Formula & Symmetry & System & measured & Method & Cell volume per atom [A^3/atom] \\
\hline
Mg2SiO4 & P-3m1 & +2% uniaxial strain along [0001] & unstrained Mg2SiO4 (Pnma): volume = 10.34 Å³/atom (diffraction) & PBEsol & 10.6 \\
Hf3ZrO8 & P-4m2 & at 12 GPa & - & PBE & 10.7 \\
YSc2Ga2N5 & Imm2 & -1.6% uniaxial strain along [001] & - & LDA & 10.9 \\
RuNi & Pm-3m, #221 & - & - & PET-OMat-S (machine-learned potential) & 12.3 \\